compound	space group	case	theory	remark	result	experiment
(110)-oriented tetragonal MoTiZr surface	I4mm, No. 107	slab: large	BEEF-vdW, on RPBE's structures	-	adsorption energy ΔE_H calculated with the BEEF-vdW functional -0.93 eV	-
monoclinic Rb₄BiInI₁₀O₃₀	C2, No. 5	-	r2SCANh	-	mean atomic volume 17 Å³/atom	-
Na4TeO5	P-1	-	r2SCANh	-	theoretical band-gap energy 3.9 eV	-
tetragonal MnGe₂	I4/mcm, No. 140	-	r2SCAN	-	mean atomic volume 15 Å³/atom	-
(100)-oriented half-Heusler BiPdSc surface	-	-	r2SCAN	on (100), S next to Pd and Sc, H to Pd	r2SCAN E_act for H₂S_ads dissociation 0.16 eV	-
tetragonal Ga₂Ca₃O₆	I4/mmm, No. 139	-	PBEsol	-	D_calc 4.42 g/cm³; energy relative to the most stable decomposition products 68 meV/atom	-
orthorhombic V₂CaBaO₇	Pnma, No. 62	-	r2SCAN+U	-	compression modulus 55 GPa	-
Ca3Ag3In8	Immm	(123) surface	r2SCAN	-	electron work function 3.9 eV	-
tetragonal Cd₄HgTe₅	I-4, No. 82	-	HSE06	-	theoretical band-gap energy 1.2 eV	Cd4HgTe5 (alloy, F-43m): band gap = 1.05 eV (300 K, optical transmission)
Zn2GeSiP4	I-4	-	r2SCANh	-	mean atomic volume 19 Å³/atom	-
triclinic CrAg₂₄Sb₇O₃₂	P1, No. 1	-	r2SCAN	the magnetic order is undecided	magnetic moment 0.0 μB per atom	-
monoclinic Al₃AgAs₂Se₂	C2, No. 5	-	HSE06	-	theoretical band-gap energy 1.8 eV	-
trigonal Ho₂O₂Se	P-3m1, No. 164	-	HSE06	4f levels left out	theoretical lowest direct bandgap 3.31 eV	-
orthorhombic LuLaO₃	Pnma, No. 62	-	r2SCAN, of the electrons alone, at long wavelengths	-	n_max − n_min 0.054; refractive index (RI) 2.085	-
orthorhombic Y₄AsTe₃	Cmmm, No. 65	-	r2SCAN	-	D_calc 5.96 g/cm³; energy relative to the most stable decomposition products 18 meV/atom; E_coh per atom 4.91 eV per atom; electronic DOS g(E_F) 0.42 per eV per atom	-
orthorhombic In₃Y₇N₂	Cmmm, No. 65	-	r2SCAN+rVV10	-	shear elastic modulus 54 GPa; E 132 GPa	-
Cu3HfTe4	P-43m	(111) surface	r2SCAN	-	surface energy σ 0.5 J/m²	-
(100)-oriented tetragonal HgNa₂SiTe₄ surface	I-4, No. 82	-	r2SCAN+rVV10	-	ionisation energy 5.4 eV	-
tetragonal InMn₇N₂	P4/mmm, No. 123	-	r2SCAN	-	magnetic moment 0.3 μB per atom	-
GdAl4	Imma	-	r2SCAN, from the Fermi surface	-	mean intraband plasma frequency 3.33 eV	-
monoclinic Sn₂CuSb₃	Cm, No. 8	-	r2SCAN+rVV10	-	E_form 0.1 eV per atom	-
ZrZn	Pm-3m	-	r2SCAN	-	D_calc 7.09 g/cm³; E_coh per atom 3.90 eV per atom; electronic DOS g(E_F) 0.158 per eV per atom	-
tetragonal La₅GeS₄	I4/m, No. 87	neutral S vacancy defect, S-rich regime	r2SCAN+rVV10	-	E_f 5.5 eV	-
trigonal Al₄TiC₄	P-3m1, No. 164	-	r2SCAN	-	mean atomic volume 11 Å³/atom	-
LiY3Al2	P-3m1	-	r2SCAN	-	D_calc 3.74 g/cm³; energy relative to the most stable decomposition products 2 meV/atom; E_coh per atom 3.87 eV per atom; electronic DOS g(E_F) 0.72 per eV per atom	-
monoclinic GaCdCuS₃	Cm, No. 8	Zn replacing Ga	the study of a defect (r2SCAN, against HSE06's band edges)	-	defect formation enthalpy at mid-gap E_F under the growth conditions most favourable to the defect -0.02 eV; ΔH_f of the defect at E_F = E_VBM + E_g/2 on its energetically preferred site, in its most favorable growth limit -0.02 eV	-
tetragonal AgErSb₂	P4/nmm, No. 129	-	r2SCAN+rVV10	-	D_calc 9.09 g/cm³; energy relative to the most stable decomposition products -10 meV/atom; electronic DOS g(E_F) 0.26 per eV per atom	-
monoclinic Al₂Si₂O₇	C2/c, No. 15	neutral O vacancy defect	HSE06	-	net moment change per monovacancy (ΔM_vac) 0.00 Bohr magnetons	-
cubic TlMoHf₂	Fm-3m, No. 225	-	r2SCAN	-	D_calc 13.70 g/cm³; energy relative to the most stable decomposition products 173 meV/atom; electronic DOS g(E_F) 0.49 per eV per atom	-
monoclinic Al₂Ag₂Se₃S	C2, No. 5	-	r2SCAN	-	hydrogenic donor binding energy 39.4 meV; donor Bohr radius 22.0 Å; effective static dielectric constant seen by a point charge 8.3	-
triclinic BiFe₇P₈O₃₂	P1, No. 1	-	r2SCAN+U	the magnetic order is undecided	magnetic moment 0.1 μB per atom	-
Zr4Os7Ge6	Im-3m	-	HSE06	-	theoretical band-gap energy 0.0 eV	-